{"compound": "BaCdSb2", "space_group": "I4/mmm", "method": "DFT-PBE", "heat of formation [eV per atom]": -0.62}
{"compound": "InLu3O6", "space_group": "Pm", "method": "DFT-PBE", "heat of formation [eV per atom]": -2.92}
{"compound": "Cu2GaBiSe4", "space_group": "I-4", "method": "DFT (r2SCAN)", "remark": "doubtful: it includes the strain energy of another functional's geometry", "heat of formation [eV per atom]": -0.36}
{"compound": "LiVW2O9", "space_group": "P-3m1", "method": "PBE+U", "heat of formation [eV per atom]": -2.19}
{"compound": "Ba4HfO6", "space_group": "R-3c", "method": "DFT-PBEsol", "remark": "doubtful: it includes the strain energy of another functional's geometry", "heat of formation [eV per atom]": -3.11}
{"compound": "Li2AuP", "space_group": "Cmcm", "method": "PET-OMAD-S (machine-learned potential)", "heat of formation [eV per atom]": -0.58}
{"compound": "Au3NbSe3S", "space_group": "R3m", "method": "SevenNet-l3i5 (machine-learned potential)", "heat of formation [eV per atom]": -0.37}
{"compound": "TaZrCN", "space_group": "R3m", "method": "PET-MAD-S 1.6 (machine-learned potential)", "heat of formation [eV per atom]": -1.27}
{"compound": "rutile GeO2", "space_group": "P42/mnm", "measured": "formation enthalpy -580.1 kJ/mol, or -2.004 eV/atom (298.15 K)", "method": "revPBE", "remark": "doubtful: it includes the strain energy of another functional's geometry", "heat of formation [eV per atom]": -1.42}
{"compound": "GeSi5", "space_group": "P3m1", "method": "SevenNet-0 (machine-learned potential)", "heat of formation [eV per atom]": 0.00}
{"compound": "ordered Ba0.5Sr0.5GaAs", "space_group": "Pm", "method": "DFT-PBEsol", "heat of formation [eV per atom]": -0.72}
{"compound": "ordered Nb0.5Ta0.5Al3", "space_group": "C2/m", "method": "WC", "remark": "doubtful: it includes the strain energy of another functional's geometry", "heat of formation [eV per atom]": -0.37}
{"compound": "Zr2CS MAX phase", "space_group": "P63/mmc", "method": "DFT (r2SCAN)", "heat of formation [eV per atom]": -1.59}
{"compound": "W2CO", "space_group": "Cc", "method": "DFT-PBE", "heat of formation [eV per atom]": -0.26}
{"compound": "BaHfH6", "space_group": "C2/m", "method": "DFT (r2SCAN)", "remark": "doubtful: it includes the strain energy of another functional's geometry", "heat of formation [eV per atom]": -0.29}
{"compound": "PbRu2HfO6", "space_group": "P4/mmm", "method": "BLYP", "remark": "doubtful: it includes the strain energy of another functional's geometry", "heat of formation [eV per atom]": -1.24}
{"compound": "ordered Sn0.125Ge0.625Si0.25", "space_group": "P3m1", "system": "P3m1 ordered phase, 10% dissimilar pairs", "method": "SCAN", "heat of formation [eV per atom]": 0.08}
{"compound": "YScAl2N4", "space_group": "P2/m", "method": "DFT-PBEsol", "remark": "doubtful: it includes the strain energy of another functional's geometry", "heat of formation [eV per atom]": -1.48}
{"compound": "HfWN2", "space_group": "P3m1", "method": "DFT (r2SCAN)", "remark": "doubtful: it includes the strain energy of another functional's geometry", "heat of formation [eV per atom]": -0.76}
{"compound": "YSc2N3", "space_group": "P4/mmm", "method": "SCAN", "remark": "doubtful: it includes the strain energy of another functional's geometry", "heat of formation [eV per atom]": -2.09}
{"compound": "ordered Ge0.5Si0.5C", "space_group": "Pmm2", "method": "DFT-PBEsol", "heat of formation [eV per atom]": 0.63}
{"compound": "ZnTiBr6", "space_group": "R-3", "method": "DFT-PBEsol", "heat of formation [eV per atom]": -1.12}
{"compound": "TaNb5N6", "space_group": "Pmm2", "method": "PET-OMat-S (machine-learned potential)", "heat of formation [eV per atom]": -1.16}
{"compound": "Sn2SbVO6", "space_group": "Amm2", "method": "DFT (r2SCAN)", "heat of formation [eV per atom]": -1.64}